Simulation summary

the Boltzmann equation for a metal (r2SCAN, scaled by Ziman's formula, with PBEsol's spin-orbit correction) predicts that orthorhombic intermetallic TaPt2 in Cmcm (spin-orbit: if heavy) has a Ziman resistivity ρ_e-ph at T = 77 K (r²SCAN plus SOC correction, if any) of 5.52 uOhm cm.

r²SCAN predicts that La2NiTe6 in Amm2 has a ρ_calc of 6.79 g/cc, a formation energy with respect to competing phases of 80 meV/atom, a cohesive energy of the solid of 3.98 eV atom⁻¹ and a D(E_F) of 0.34 per eV per atom.

r²SCAN gives orthorhombic intermetallic Fe13Ga3 in Amm2 a maximum local moment m_max of 2.79 μ_B, a saturation magnetic polarisation J_s of 2.03 T, a magnitude of the spin polarization at the Fermi level of 43 % and an E(lowest non-FM order) − E(FM) of 108 meV per magnetic atom.

r²SCAN gives triclinic thallium gallium aluminum iodide (TlGa3Al4I16) in P1 an E_form of -0.69 eV atom⁻¹.

r²SCAN predicts that chalcopyrite NaPN2(101) surface in I-42d (remark: may be polar) has a surface energy per unit area of 2.04 J m⁻².

In experiments on MoSi2 (I4/mmm), the volume is 13.42 Å³/atom (diffraction). r2SCAN, at 300 K with vibrations predicts that beta-MoSi2 has a vibrationally corrected r²SCAN volume at 300 K of 13.42 Å3/atom.

GGA-PBEsol predicts that cubic lithium palladium arsenide (LiPd2As) in Fm-3m has a volume of 13.8 Å3/atom.

r²SCAN gives hexagonal lithium ruthenium silicide (Li2RuSi3) in P6_3/mmc a ρ_calc of 3.90 g/cc, a formation energy with respect to competing phases of 73 meV/atom, a cohesive energy of the solid of 4.25 eV atom⁻¹ and a D(E_F) of 0.57 per eV per atom.

r2SCAN+rVV10 predicts that tetragonal Sr3Ag8TiNb3O13 in P4/nmm has a variation of reflectance R with polarisation at 633 nm of 14 points.

r²SCAN predicts that hexagonal hafnium titanium tantalum nitride (Hf3Ti2TaN6) in P-6m2 has a bulk elastic modulus of 290 GPa.

r2SCANh predicts that monoclinic Ni4ScIn6SnO16 in P2/m has a ρ_calc of 6.47 g/cc and a formation energy with respect to competing phases of 74 meV/atom.

r²SCAN gives tetragonal intermetallic NiIr2Zn in I4/mmm a bulk elastic modulus of 242 GPa.

r²SCAN predicts that tetragonal Na2MgGeTe4 in I-4 has a computed band gap of 1.38 eV.

GGA-PBEsol gives ScTi6B4N5 in R3m a bulk elastic modulus of 276 GPa.

GGA-PBEsol predicts that Zr4NbN2 in I4/mmm has a magnetic moment of 0.00 Bohr magnetons per atom.

r2SCAN+rVV10 gives the (10-12) facet of trigonal magnesium scandium sulfide (Mg2ScS3) in P-3m1 a surface energy per unit area of 0.70 J m⁻².